revTPSS run on rhombohedral GeBi2Se2Te2 (R3m) finished: calculated Eg = 0.52 eV
HSE06@PBE run on tetragonal SrCa2AsBr3 (P4/mmm) finished: calculated Eg = 2.34 eV
HSE06@PBE run on orthorhombic Ga3As2N (Cmc21) finished: calculated Eg = 1.48 eV
r2SCAN run on zinc-blende MgSe (F-43m), (110) surface, 8.4 Å film finished: calculated Eg = 3.42 eV [measured: bulk MgSe (zinc blende, F-43m): band gap = 4.05 eV (300 K)]
WC run on tetragonal TlGaTe2 (thallium gallium ditelluride) (I4/mcm) (remark: doubtful: the gap is so narrow that the bands may be crossed or inverted) finished: calculated Eg = 0.04 eV [measured: band gap = 0.84 eV (thermal gap from electrical transport)]
HSE06@PBE run on monoclinic ordered Ga0.25Al0.75N (Cm), (010)-oriented surface, 4.7 Å thick film finished: calculated Eg = 3.07 eV [measured: Ga0.25Al0.75N (alloy, wurtzite, P63mc): band gap = 5.25 eV (film, 300 K, deep-UV photoluminescence)]
PBE run on tetragonal LiBiAlTaO6 (P4mm) finished: calculated Eg = 1.90 eV
HSE06@PBE run on β-gallium monoselenide, sheet, 2 ML finished: calculated Eg = 2.25 eV [measured: GaSe (P63/mmc): band gap = 2.3 eV (film, 3 layers, 77 K, scanning tunnelling spectroscopy)]